DFT results

When In₂ZrSe₃ in P2₁/m (+2.4% biaxial strain in the (010) plane) is calculated with r2SCAN+rVV10, the E_strained − E_unstrained is 4.424 meV/atom and the half-trace of the in-plane stress tensor (compression negative) is 1.017 GPa.
We ran r2SCAN meta-GGA on TiW₄ in I4/m and found that its stiffness matrix element C33 is 464.8 GPa, its stiffness matrix element C44 is 100.2 GPa, its ν (Hill average) is 0.316, its speed of sound (longitudinal, polycrystalline) is 5.036 km s⁻¹, its transverse sound velocity vt of the polycrystalline aggregate is 2.612 km s⁻¹ and its Debye temperature derived from elastic moduli is 346.6 K.
When IAtCl₂ in P1̄ is calculated with r2SCAN+D4 (remark: doubtful), the me* is 0.87 m_e.
When LaIrGe₂ in Cmcm is calculated with BEEF-vdW (remark: doubtful: it includes the strain energy of another functional's geometry), the formation energy per atom is -0.78 eV per atom.
When PbCd₂SeTe₂ in P3m1 is calculated with r2SCAN meta-GGA (remark: doubtful), the me* is 0.23 m_e.
We ran PET-OMat-S (machine-learned potential) on Ta4RuFe3 in P4/mmm (remark: without LO-TO splitting) and found that its highest Γ-point phonon frequency is 217 cm-1.
When SrRuFeP2 in I-4m2 is calculated with r2SCAN meta-GGA, the N(E) within ~0.2 eV of EF is 0.426 states/eV per atom.
When C10H8Br2F2N2Pt in P-1 (at 0.5 GPa) is calculated with r2SCAN+rVV10, the volume per atom is 11.6 Å^3/atom.
We ran LAK on PbWSSe3 in Pm and found that its N(E) within ~0.2 eV of EF is 0.219 states/eV per atom.
When Ni₅Cu in P6̄m2 is calculated with DFT (PBEsol), the volume per atom is 10.5 Å^3/atom.
We ran PBEsol+SOC on BaLaMn₂S₅ in P4/mmm (at 2 GPa) and found that its net spin moment is 0.90 Bohr magnetons per atom.
When silicon(IV) selenide in Ibam (-0.75% uniaxial strain along [100]) is calculated with rev-vdW-DF2 (remark: doubtful: it relaxed to a cell whose proportions differ from the given one's by over 8%), the calculated lowest direct bandgap is 1.674 eV.
When Sc2FeTl4Sn2 in I4/mmm is calculated with r2SCAN meta-GGA (remark: doubtful), the formation energy per atom is -0.01 eV per atom.
When InGaAl₄Sb₄P₂ in Cm is calculated with DFT (PBEsol), the formation energy per atom is -0.16 eV per atom.
When Nb₆WFe in Amm2 is calculated with DFT (PBEsol) (remark: without LO-TO splitting), the highest Γ-point phonon frequency is 259 cm-1.
We ran Tersoff (force field) on GeSi₅ in C222 (+3% biaxial strain in the (001) plane, other dimensions held) and found that its E_strained − E_unstrained is 22.81 meV/atom and its half-trace of the in-plane stress tensor (compression negative) is 5.598 GPa.
When CuFeBi in P4/nmm (+1.6% uniaxial strain along [001], other dimensions held) is calculated with r2SCAN meta-GGA, the net spin moment is 0.91 Bohr magnetons per atom.
When GaAlBSb₃ in Cm is calculated with evGW0@r2SCAN, the calculated bandgap is 0.70 eV.
We ran DFT (PBEsol) on Sr2MnMoO6 in I4/m (remark: doubtful) and found that its N(E) within ~0.2 eV of EF is 0.318 states/eV per atom, its spin polarization near the Fermi level is -33.93 % and its maximum local spin moment is 2.368 μB. Experiment gives Sr2MnMoO6 (P21/c) an ordered moment of 4.17 μB (for Mn, 1.8 K, neutron powder diffraction).
When Zr₃NiGa₂Al₃ in P6̄2m is calculated with r2SCAN meta-GGA, the N(E) within ~0.2 eV of EF is 0.686 states/eV per atom.
We ran r2SCAN meta-GGA on BaBiCuS₃ in Cmcm and found that its mass density is 5.812 g/cc, its average nearest-neighbor distance is 2.580 Å, its a is 4.084 Å, its cell parameter along the b axis is 13.47 Å, its unit-cell parameter c is 10.51 Å and its average distance from the Bi site to its 6 nearest neighbors is 2.813 Å.
We ran r2SCAN meta-GGA on Ti₂GaC in R3m (-1% uniaxial strain along [1-100]) and found that its volume per atom is 13.5 Å^3/atom.
When Cu2CdSnTe4 in Ama2 is calculated with DFT (PBEsol), the formation energy per atom is -0.16 eV per atom.
We ran DFT (PBEsol) on lonsdaleite (carbon) and found that its compression modulus is 451 GPa. In the lab, C (diamond, Fd-3m) shows a bulk modulus of 442 GPa (ultrasonic measurement).
When In₅PBi₄ in I4̄ (at 3 GPa) is calculated with DFT (PBEsol), the volume per atom is 32.5 Å^3/atom.
We ran DFT (PBEsol) on Li6PO5Cl in F-43m and found that its calculated bandgap is 5.45 eV.
We ran MACE-MPA-0+D3(BJ) (machine-learned potential) on Sb₂Se₂Te in R3̄m (-2% uniaxial strain along [11-20]) and found that its volume per atom is 27.7 Å^3/atom. As measured, unstrained Sb2Se2Te (R3m) has a volume of 28.79 Å³/atom (diffraction).
We ran BLYP on Ca₄SbSe₂Cl in I4/mmm and found that its formation energy per atom is -1.87 eV per atom.
We ran HSE06 hybrid DFT on MoGe2 in Pnma and found that its volume per atom is 15.5 Å^3/atom. When it is measured, the volume is 15.65 Å³/atom (diffraction).
We ran HISS on Li₄IrO₄ in I4/m (remark: not the ground state) and found that its VRH shear modulus G is 33.50 GPa, its Young's modulus (Voigt–Reuss–Hill average) is 87.10 GPa, its stiffness matrix element C11 is 100.5 GPa, its stiffness matrix element C12 is 51.77 GPa, its stiffness matrix element C13 is 60.05 GPa and its stiffness matrix element C33 is 111.2 GPa.
When VReFe₄ in F4̄3m (+1% biaxial strain in the (001) plane) is calculated with DFT (PBEsol), the mass density is 11.16 g/cc, the average nearest-neighbor distance is 2.411 Å, the d_min(Re–first shell) is 2.672 Å, the longest center-to-vertex distance in the Re coordination polyhedron is 2.813 Å and the lattice strain Δd/d0 of the (001) planes is -0.879 %.
When Ta₂Te₃ in C2/m (+1% biaxial strain in the (001) plane, other dimensions held) is calculated with rev-vdW-DF2, the N(E) within ~0.2 eV of EF is 0.445 states/eV per atom, the E_strained − E_unstrained is 1.294 meV/atom and the half-trace of the in-plane stress tensor (compression negative) is 0.841 GPa.